DFT results

Compound & Symmetry & Case & Method & Remark & Enthalpy of formation [eV/atom] & expt. \\
\hline
Pb2CdSe3 & P-3m1 & - & GGA-PBEsol & - & -0.50 & - \\
BaSrMn$_{2}$O$_{6}$ & P$\bar{6}$m2 & FM spin arrangement & GGA-PBEsol & - & -2.33 & - \\
InGaP$_{2}$ & P3m1 & - & PET-MAD-S 1.6 (machine-learned potential) & - & -0.40 & - \\
Na$_{2}$Ga & I4/mcm & - & GGA-PBE & - & -0.05 & - \\
ZrTi$_{3}$Si$_{4}$ & Cc & - & GGA-PBE & - & -0.79 & - \\
CsAg3S2 & C2/m & - & PET-OMat-S (machine-learned potential) & - & -0.41 & - \\
HfSiO$_{4}$ & I$\bar{4}$m2 & - & SevenNet-0 (machine-learned potential) & - & -2.91 & HfSiO4 (I41/amd): formation enthalpy = -2050 kJ/mol, or -3.542 eV/atom (powder, 298 K, drop solution calorimetry) \\
W$_{3}$Zr$_{4}$MoSi$_{8}$ & Pm & - & GGA-PBEsol & - & -0.49 & - \\
PbC & R$\bar{3}$m & - & SCAN & doubtful: it includes the strain energy of another functional's geometry & 0.96 & - \\
SnCdS2 & P4mm & - & rev-vdW-DF2 & - & -0.37 & - \\
CaBi2O6 & P42/mnm & - & GGA-PBE & - & -1.24 & - \\
TaIrO4 & Pmn21 & - & GGA-PBE & doubtful: it includes the strain energy of another functional's geometry & -1.75 & - \\
ScTaO$_{4}$ & Cmc2$_{1}$ & - & GGA-PBE & doubtful: it includes the strain energy of another functional's geometry & -3.04 & - \\
ZrSi$_{2}$N$_{4}$ & Cc & - & PET-OMAD-S (machine-learned potential) & - & -1.24 & - \\
CdZnSn$_{4}$O$_{10}$ & Amm2 & - & GGA-PBEsol & - & -1.58 & - \\
Sn$_{3}$Pb$_{3}$C$_{4}$Ge$_{2}$ & P3m1 & - & rev-vdW-DF2 & - & 0.92 & - \\
CsCl-type RhIn & Pm$\bar{3}$m & - & GGA-PBE & - & -0.39 & - \\
Ru$_{8}$GeSi$_{7}$ & R3 & - & SevenNet-l3i5 (machine-learned potential) & - & -0.60 & - \\
Er$_{2}$Mn$_{2}$O$_{7}$ & Fd$\bar{3}$m & - & PBE+U & - & -2.92 & - \\
Cd$_{3}$S$_{2}$Se & I4/mmm & - & GGA-PBE & - & -0.48 & - \\
K$_{2}$Mn$_{3}$O$_{4}$ & C2/c & - & PBE+U & - & -1.82 & - \\
SrPbZrNbO$_{6}$ & I$\bar{4}$ & - & GGA-PBEsol & - & -2.74 & - \\
HfSiCSn & P3m1 & - & optB88-vdW & doubtful: it includes the strain energy of another functional's geometry & 0.39 & - \\
CsRbAgAsCl$_{6}$ & F$\bar{4}$3m & - & MACE-MPA-0 (machine-learned potential) & - & -1.31 & - \\
Ta$_{2}$O$_{5}$ & I4/mmm & - & GGA-PBEsol & - & -2.75 & Ta2O5 (phase not stated): formation enthalpy = -2100 kJ/mol (298 K) \\
Mg2SiO4 & I4/mmm & - & r²SCAN & doubtful: it includes the strain energy of another functional's geometry & -2.65 & Mg2SiO4 (Pnma): formation enthalpy = -2176.9 kJ/mol (single crystal, 298.15 K, HF solution calorimetry) \\
ZrHf$_{5}$N$_{6}$ & C2/m & - & AM05 & - & -2.05 & - \\
InAlGa2N3P & Pm & - & SevenNet-0 (machine-learned potential) & - & -0.27 & - \\
MoPdGe$_{2}$ & P2$_{1}$ & - & PET-OMat-S (machine-learned potential) & - & -0.20 & - \\
CaBi$_{2}$ & Cmcm & - & PET-OMat-S (machine-learned potential) & - & -0.51 & - \\
LiMgAlF$_{6}$ & P312 & - & GGA-PBEsol & - & -3.45 & - \\
Mo$_{2}$SeTe$_{3}$ & Imm2 & - & GGA-PBE & doubtful: it includes the strain energy of another functional's geometry & -0.31 & - \\